Simulation summary

| Crystal | Symmetry | Case | Method | Remark | Result | experimental value |
|---|---|---|---|---|---|---|
| MoPb3O6 | R-3 | - | r²SCAN | - | harmonic mean of the directional hole effective masses 0.540 m_e | - |
| YAlO3 | Imma | - | SevenNet-0 (machine-learned potential) | - | volume per atom 10.4 A^3/atom | YAlO3 (P63/mmc): volume 12.34 Å³/atom (diffraction) |
| HgZn3STe3 | P3m1 | +2.4% biaxial strain in the (10-10) plane | GGA-PBEsol | - | volume per atom 27.9 A^3/atom | - |
| B2 PtAl | Pm-3m | - | AM05 | without LO-TO splitting | highest phonon wavenumber at q = 0 (without LO–TO splitting) 232 1/cm | - |
| ordered Sc0.75Ga0.25N | I4/mmm | - | GGA-PBEsol | - | volume per atom 10.8 A^3/atom | - |
| alpha-quartz SiO2 | P3221 | +1.5% uniaxial strain parallel to [0001] | r²SCAN | - | volume per atom 12.8 A^3/atom | unstrained SiO2 (P3121): volume 12.56 Å³/atom (diffraction) |
| NaMoIn2F6 | Fm-3m | - | r2SCAN+rVV10 | - | theoretical bandgap energy 1.56 eV | - |
| Cu4Zn5 | I4/mmm | - | MACE-MPA-0 (machine-learned potential) | without LO-TO splitting | highest phonon wavenumber at q = 0 (without LO–TO splitting) 182 1/cm | - |
| AuBa2P | Fm-3m | - | PBEsol+D3 | - | harmonic mean of the directional hole effective masses 0.247 m_e; G_VRH 26.16 GPa; Hill-averaged Young's modulus 65.84 GPa; c11 87.09 GPa; c12 24.55 GPa | - |
| PdPtTa2 | Cmmm | ε_biax = +1.5% in the (001) plane | HSEsol | - | volume per atom 16.0 A^3/atom | - |
| KB2TaO6 | R-3 | - | r²SCAN | - | electron effective mass 1.06 m_e | - |
| LuLaLi2Te4 | P2/m | - | AM05 | doubtful | electron effective mass 0.35 m_e | - |
| MgCaC4 | Cmmm | - | HSE12 | - | theoretical bandgap energy 3.67 eV | - |
| alpha-NSe | - | P = 2 GPa | r2SCAN+D3(BJ) | - | a 9.310 angstrom; length of lattice vector b 9.376 angstrom; length of lattice vector c 6.262 angstrom; mass density 4.670 g/cm^3; average nearest-neighbour interatomic distance 1.786 angstrom; shortest N nearest-neighbour distance 1.784 angstrom | NSe (monoclinic, C2/c) at ambient pressure: density 4.2 g/cm³; NSe (C2/c): a = 9.65, b = 9.73, c = 6.47 Å (on the paper's own axes) |
| HfHgF6 | R-3 | - | GGA-PBEsol | - | volume per atom 18.5 A^3/atom | - |
| Al3PAsSb | Cm | sheared by +6.75% between the [010] and [001] axes | r²SCAN | - | minimum optical phonon frequency ω_min at the Γ point (imaginary modes negative) 54.78 1/cm | - |
| NaInSTe | Cc | - | HSE | - | avg. NN distance at the Na site (4 neighbors) 2.961 angstrom | - |
| BiGaMg2O6 | R3 | ε_biax = -4.5% in the (10-10) plane | SevenNet-l3i5 (machine-learned potential) | - | volume per atom 10.9 A^3/atom | - |
| Ga2In2PSb3 | Cm | P = 1.5 GPa | r²SCAN | - | maximum first-shell bond length around gallium 2.662 angstrom; relative volume change -2.598 % | - |
| Cu2Si | P-62m | lattice parameters set to Pd2Si values | GGA-PBEsol | - | DOS near E_F (about ±0.2 eV) 0.427 states/eV per atom | - |
| AgAu4Zr | C2/m | - | optB88-vdW | doubtful: it includes the strain energy of another functional's geometry | formation energy per atom -0.32 eV per atom | - |
| Zn4PbSSe4 | I-4m2 | - | r2SCAN+rVV10 | - | volume per atom 24.4 A^3/atom | - |
| RuZrHfN3 | P3m1 | - | r²SCAN | - | formation energy per atom -1.19 eV per atom | - |
| WSr2BaO6 | C2/m | - | r²SCAN | - | theoretical bandgap energy 3.20 eV | - |
| Pt3Ir | P4/mmm | - | GGA-PBEsol | - | c33 403.9 GPa; c44 118.0 GPa; polycrystalline Poisson's ratio ν (Hill average) 0.359; longitudinal wave velocity of the polycrystalline aggregate 4.489 km/s; transverse sound velocity v_t of the polycrystalline aggregate 2.108 km/s; elastic-constant Debye temperature T_D 287.8 K | - |
| LaBa2SbO6 | Fm-3m | lattice parameters set to Ba2YSbO6 values | GGA-PBEsol | - | minimum optical phonon frequency ω_min at the Γ point (imaginary modes negative) -153.1 1/cm; mean electronic dielectric constant ε_∞ 4.401; long-wavelength index of refraction (isotropic average) 2.098; double refraction (n_e − n_o) 0.000 | - |
| SnPtS4 | Imma | - | GGA-PBEsol | - | volume per atom 21.9 A^3/atom | - |
| ThCs2BrCl4I | I4mm | - | r²SCAN | - | formation energy per atom -2.33 eV per atom | - |
| Pt8Ta | I4/mmm | - | GGA-PBEsol | - | formation energy per atom -0.43 eV per atom | - |
| BaAlAu2Zn | I-4m2 | - | MACE-MPA-0 (machine-learned potential) | - | c44 29.02 GPa; polycrystalline Poisson's ratio ν (Hill average) 0.331; longitudinal wave velocity of the polycrystalline aggregate 2.913 km/s; transverse sound velocity v_t of the polycrystalline aggregate 1.463 km/s; elastic-constant Debye temperature T_D 170.1 K | - |
| ordered CdSe0.2Te0.8 | R3m | -3% equibiaxial strain in (0001), other strain components zero | r2SCAN0 | - | theoretical bandgap energy 2.17 eV | unstrained CdSe0.2Te0.8 (alloy, F-43m): band gap 1.43 eV (photoluminescence) |
| Pd5Pt | P-6m2 | - | rVV10 | - | volume per atom 15.9 A^3/atom | - |